Benchmark for benzene I (C6H6)

Volume. Calculations give 9.22 Å³/atom with r2SCAN+rVV10, 9.261 Å³/atom with r2SCAN+D3(BJ), 9.308 Å³/atom with rVV10 and 9.52 Å³/atom with HSE06+D3(BJ). In the lab it is 10.30 Å³/atom (150 K, diffraction).

Band gap. Calculations give 4.61 eV with r2SCAN+rVV10, 4.98 eV with MVS, 5.22 eV with MN12-SX, 4.20 eV with rVV10, 5.37 eV with HSE, 4.65 eV with r2SCAN+D3(BJ), 4.27 eV with LDA, 5.47 eV with HSE06+D3(BJ) and 5.46 eV with non-SCC DFTB+LJ (tight binding). In the lab it is 7.6 eV (lower end of the quoted range of measured gaps), 8.0 eV (upper end of the quoted range of measured gaps) and 4.7 eV (optical gap, lowest singlet exciton).